DFT results

At the LDA level, Hf₄Nb (P-3m1) (at 2 GPa) shows a mean atomic volume of 20.0 Å3/atom.
At the LDA level, ScAlO₃ (scandium aluminate) (R3c) (ε_biax = -0.8% in the (0001) plane) shows a mean atomic volume of 9.4 Å3/atom. As measured, unstrained ScAlO3 (Pnma) has a volume of 9.30 Å³/atom (283 K, diffraction).